First-principles data

When rock-salt ScN (under 15 GPa pressure) is calculated with PBEsol, the volume per atom is 11 Å^3/atom. In the lab, ScN (Fm-3m) at ambient pressure shows a volume of 11.39 Å³/atom (diffraction).
We ran PBE0 on GeSi2N4 [I-42d] and found that its theoretical band gap is 5.3 eV.
When Ga2S2Te [I41md] (+0.8% (001) biaxial strain) is calculated with PBEsol, the lattice constant a is 7.113 Å, the c is 10.05 Å, the ρ is 4.328 g/cm3, the avg. NN distance rNN is 2.346 Å, the d_min(S–first shell) is 2.291 Å and the longest center-to-vertex distance in the S coordination polyhedron is 2.345 Å.
We ran PBE on 21R-SiC and found that its ΔHf is -0.3 eV per atom. Experiment gives SiC (β, cubic, F-43m) a formation enthalpy of -0.338 eV/atom (298 K).